Computed values

Within DFT (PBEsol), the (10-10) surface of cadmoselite (CdSe) (14.9-Å-thick slab) is found to have an ionization potential of 5.67 eV. Measurements on CdSe (P63mc) find an ionisation energy of 6.65 eV.

Within DFT (PBE), Sr4Pt3AuAs4 (space group Pmm2) is found to have a lattice constant a of 4.337 Å, a lattice constant b of 9.041 Å and a lattice constant c of 7.535 Å.

A neutral Cd interstitial in Cd3MgS2Se2 (space group Cmm2) (32-atom cell, from the pure elements) was studied in DFT (PBEsol), where its formation energy equals 2.47 eV.

Within DFT (r2SCAN), the (10-10) surface of Mg3Zn2CdTe6 (space group P31m) (20.1 Å film) is found to have a surface energy of 0.30 J/m².

Within DFT (PBE), the orthorhombic Li2GeO3 (100) surface (space group #36) (9.7-Å-thick slab) is found to have an electron affinity of 2.57 eV.

Within DFT (PBEsol), neutral antisite gallium on the nitrogen sublattice (site 3 of 4) in trigonal Ga3N2P (space group #156) (36-atom simulation cell) is found to have a mean outward shift of the defect site's first shell of neighbours of 0.282 Å and a largest shift of a host atom of 0.356 Å.

Within DFT (r2SCAN), neutral interstitial hydrogen in orthorhombic FeS2 (supercell of 48 atoms, under iron-rich conditions) is found to have a formation energy of 2.37 eV.

Ta2O5 (space group C2/m) was studied in HSE06@PBE, where its calculated band gap equals 3.89 eV. When Ta2O5 (phase not stated) is measured, the band gap is 4.0 eV (approximate).

Within r2SCAN+D3(BJ), monoclinic Sb3GaSe2S2Te2 (space group #8) is found to have a density of 5.558 g/cm³, a mean distance to the nearest neighbour of 2.645 Å, a lattice constant a of 18.82 Å, a lattice constant b of 3.966 Å, a lattice constant c of 7.325 Å and a β of the conventional cell of 94.55 °.

Within DFT (PBEsol), monoclinic KAuCl4 (space group #14) (remark: doubtful: it includes the strain energy of another functional's geometry) is found to have a formation energy of -0.95 eV per atom. As measured, it has a formation enthalpy of -609 kJ/mol (isoperibol solution calorimetry).

Within DFT (r2SCAN), the (110) surface of zinc-blende GaP (space group F-43m) (9.6 Å film) is found to have an electron affinity of 4.37 eV. Measurements on the (110) surface of GaP (F-43m) find an electron affinity of 3.45 eV (single crystal, (110) face, cleaved surface, approximate preliminary value, photoemission).

the ferroelectric LiTaO3 (11-20) surface (10.4-Å-thick slab) was studied in DFT (LDA) (remark: doubtful: it includes the strain energy of another functional's geometry), where its surface energy equals 1.57 J/m².